First-principles data

crystal  symmetry  case  theory  result  experimental value
stishovite (SiO2)  P42/mnm  (100) surface, 6.3 Å film  HSE06@PBE  theoretical E<sub>g</sub>^dir 6.539 eV  bulk SiO2 (P42/mnm): optical gap 8.75 eV (single crystal, 290 K, optical absorption threshold)
Ge<sub>2</sub>Si  I-4m2, no. 119  antimony substituting for germanium (next to 4 Ge), 1 in 20  r2SCAN  substitutional energy 1.1 eV  -